Calculated properties

## RbKCaSnO₄ (P2/m)
PBEsol results
static k value: 12

## fluorite CdF2 (Fm-3m), -2.25% uniaxial strain along [111]
evGW@r²SCAN results
theoretical band gap: 6.9 eV
experimental value: unstrained CdF2 (Fm-3m): band gap = 8.0 eV (approximate)

## VRu₂Zn (Fm3̄m), 10 GPa
MS2 results
D(E) averaged from about 0.2 eV below to about 0.2 eV above EF: 0.831 states/eV per atom
average Fermi velocity: 3.424 10⁵ m/s

## ordered Ga₂S₂Te₀.₅Se₀.₅ (Imm2), keeping the Al₄S₄TeSe lattice
r²SCAN+D3(BJ) results
average electronic part of the relative permittivity: 5.448
directionally averaged long-wavelength refractive index: 2.334

## Ca₂RuRhGe₂ (P4̄m2)
PBEsol results
D(E) averaged from about 0.2 eV below to about 0.2 eV above EF: 0.510 states/eV per atom
shear modulus (VRH average): 46.29 GPa
Young's modulus E in the Hill approximation: 115.4 GPa
C11: 168.6 GPa
C12: 53.92 GPa
C13: 44.16 GPa

## Pd₃Pt₃GeSi₂ (P6̄)
PBEsol results
resistivity ρ at 300 K: 23 μΩ cm

## SnGeSi2O8 (Cmmm)
HSE06+BSE results
index of refraction at 589 nm (excitons included): 1.904

## ScAlO₃ (R3̄)
PET-OMat-S (machine-learned potential) results
cell volume per atom: 10 Å³ per atom
experimental value: ScAlO3 (Pnma): volume = 9.30 Å³/atom (293 K, diffraction)